First-principles data

Measurements on Ge (Fd-3m) find a surface energy of 1.06 J/m² ({111} implied). Calculations on the Ge(0001) surface [P63/mmc, #194] (film thickness 5.0 Å) with revPBE (remark: doubtful: it includes the strain energy of another functional's geometry) yield a surface formation energy of 0.1 J m-2.
Calculations on Nb5CN4 [I4/m, #87] with PET-OMat-S (machine-learned potential) yield an average volume per atom of 11 Å^3/atom.
Calculations on nitrogen-site sulfur (SN) in AlInN2 [R-3m, #166] (1/14 substitution) with GGA-PBE yield an a-axis length of 3.171 angstrom, a c-axis length of 15.73 angstrom, an average nearest-neighbor distance at the 6-coordinate dopant site of 2.474 angstrom and a ΔV_atom/V_atom of 6.507 %.
Calculations on a (0001) film of Pb (about 12 Å thick) with MS2 yield a work function Φ of 3.9 eV.
Calculations on a neutral sulfur monovacancy (VS) (next to 1 Cu and 3 Ga) in GaCuS2 [Pmn21, #31] (32-site supercell, all Δμ = 0 relative to the elemental phases) with GGA-PBE yield an E_f of 2.2 eV.
Calculations on an ultrathin sheet of FeSe [P4/nmm, #129] (4 ML) with rev-vdW-DF2 (remark: doubtful) yield a ⟨dNN⟩ of 2.300 angstrom, a vertical height h between the lowest and highest atoms of 19.32 angstrom and a mean interlayer d-spacing of 5.504 angstrom.
Calculations on chromium-site aluminum (AlCr) in a sheet of GeCrTe3 (1/6 substitution) with GGA-PBEsol (remark: doubtful) yield a total magnetic moment per cell of 15 Bohr magnetons.
Experiment gives the (110) surface of ZnTe (F-43m) an ionisation energy of 5.76 eV ((110) face). Calculations on the zincblende ZnTe(110) surface (film thickness 10.9 Å) with HSE yield an E_vac − E_VBM of 5.7 eV.
With HSE, we obtain for a (110) film of GaP (about 8 Å thick) a conduction band minimum below the vacuum level of 3.9 eV.
With LDA, we obtain for the rutile GeO2(110) surface (film thickness 12.7 Å) (remark: doubtful: it includes the strain energy of another functional's geometry) a surface formation energy of 1.3 J m-2.
With r²SCAN, we obtain for tin-site aluminum (AlSn) (9-fold site) in Sn5Na [P-421m, #113] (1/20 substitution) (remark: doubtful) a substitution energy E_sub of 0.4 eV.
With r²SCAN+D3(BJ), we obtain for an ultrathin sheet of LaI3 [R-3, #148] (1-layer-thick film) a cleavage energy of 0.1 J m-2.
Calculations on a (11-20)-oriented slab of Ti (t ≈ 7 Å, outermost Ti atoms replaced with Ta) with GGA-PBEsol yield a ⟨dNN⟩ of 2.755 angstrom, a vertical height h between the lowest and highest atoms of 5.500 angstrom and a substituent–host nearest-neighbor distance in the film of 2.750 angstrom.
With GGA-PBE, we obtain for the ZrHfC2(110) surface [P4/mmm, #123] (film thickness 9.3 Å) a near-Fermi-level density of states (DOS, window half-width ≈ 0.2 eV) of 0.139 states/eV per atom.
With PBE0@PBE, we obtain for AlGa2N2P [I-4m2, #119] a calculated VBM–CBM gap of 1.5 eV.
With LDA+U, we obtain for Fe substituting for Mn in MgMnO2 [C2/m] (1 in 8) a calculated largest energy gap near the Fermi level of 1.934 eV and a calculated energy of the lowest unoccupied state relative to the highest occupied state of 1.934 eV.
With AM05, we obtain for a neutral molybdenum monovacancy (VMo) (site 2 of 2) in MoNbN2 [P3m1, #156] (periodic cell with 32 atoms) a near-Fermi-level density of states (DOS, window half-width ≈ 0.4 eV) of 0.352 states/eV per atom.
With r²SCAN, we obtain for NbTa3Li4O12 [R3, #146] an enthalpy of formation of -3.0 eV/atom.
With r²SCAN, we obtain for CoIn2Na3O6 [C2/m, #12] a calculated Eg (direct) of 2.151 eV.
Calculations on a sheet of Ge2SSe [Pmc21] (4 layers) with LDA (remark: doubtful) yield a conduction band minimum below the vacuum level of 3.8 eV.
With GGA-PBEsol, we obtain for Sn2AuSb2 [Aea2, #41] (remark: without LO-TO splitting) a highest-frequency Γ mode without LO–TO splitting of 126 cm^-1.
Calculations on a neutral Te vacancy in PbMgSeTe [R3m] (28-atom cell) with GGA-PBE (remark: doubtful) yield a calculated largest energy gap near the Fermi level of 0.547 eV.
With r²SCAN, we obtain for a (100) film of TaW (about 8 Å thick, with Mo for the outermost Ta) a work function Φ of 4.0 eV.
With PBE+D3(BJ), we obtain for selenium-site phosphorus (PSe) in NbSSe [P-3m1, #164] (1/8 substitution) a substitution energy E_sub of 1.6 eV.